Compound & Space group & Functional & Remark & Theoretical VBM–CBM gap [eV] & experiment \\
\hline
SiTeS & P2$_1$/c & HSE & - & 2.7 & - \\
Ag$_3$TeBr$_2$Cl$_6$ & C2/m & HSE & - & 0.0 & - \\
Sr$_3$Ga$_2$Si$_4$ & C2/m & r²SCAN & - & 0.0 & - \\
Cs$_3$Bi$_3$NpSe$_8$ & R-3m & HSE & - & 1.9 & - \\
Dy$_2$(SO$_3$)$_2$(SO$_4$)·2H$_2$O & C2/c & r²SCAN & 4f levels left out & 5.7 & - \\
Ba$_3$Sr$_3$Ga$_4$ & Amm2 & r²SCAN & - & 0.0 & - \\
Cs3Pr2SmSe6 & C2/m & HSE & 4f levels left out & 2.6 & - \\
LiSrSeBr & R-3m & HSE & - & 4.3 & - \\
FeCo$_{14}$Zn & Amm2 & r²SCAN & - & 0.0 & - \\
IrZnIn & Pmmm & r²SCAN & - & 0.0 & - \\
Pa2NpO7 & R-3m & r²SCAN & - & 1.1 & - \\
La$_2$Ni & Cmcm & r²SCAN & - & 0.0 & - \\
ZnAlCr4S8 & F-43m & HSE & - & 0.0 & - \\
NaPbLaBr$_6$ & P-31c & r2SCAN+rVV10 & - & 3.8 & - \\
NH4LiBeF4 & Pna21 & HSE & - & 9.1 & - \\
Na$_2$CdOTe & P4/mmm & HSE & - & 0.5 & - \\
Rb$_3$LaPu$_2$S$_6$ & C2/m & HSE & - & 2.1 & - \\
Ruddlesden–Popper K$_2$SrTa$_2$O$_7$ & - & HSE & - & 3.6 & optical gap 3.8 eV (roughly, at an unstated temperature, by diffuse reflectance, on a powder) \\
Cr$_3$NiP$_2$ & Pmc2$_1$ & r²SCAN & - & 0.0 & - \\
PaNpVO6 & P-31c & HSE & - & 2.2 & - \\
BiInO$_2$ & P6$_3$/mmc & HSE & - & 0.0 & - \\
trigonal SmH$_3$ & - & HSE & 4f levels left out & 0.4 & - \\
Ag2AuSn & I-4m2 & r²SCAN & - & 0.0 & - \\
Cl6NaRb2Sb & Fm-3m, cubic & HSE & - & 3.9 & - \\
Hf$_4$SnTe$_5$ & C2/m & HSE & - & 0.0 & - \\
La$_2$AmO$_5$ & C2/c & HSE & - & 2.7 & - \\
Ta$_6$CN & P-31c & r²SCAN & - & 0.0 & - \\
SrCdSn & P6$_3$mc & HSE & - & 0.0 & - \\
FrCrP$_2$S$_7$ & C2 & r2SCAN+rVV10 & - & 2.1 & - \\
Sr$_2$FeGeO$_6$ & Fm-3m & HSE & - & 0.0 & - \\
Zn$_3$Mn$_6$O$_{16}$ & P2$_1$ & HSE & - & 1.5 & - \\
Mn$_2$CrNpO$_8$ & Cmm2 & r2SCAN+U & - & 0.9 & - \\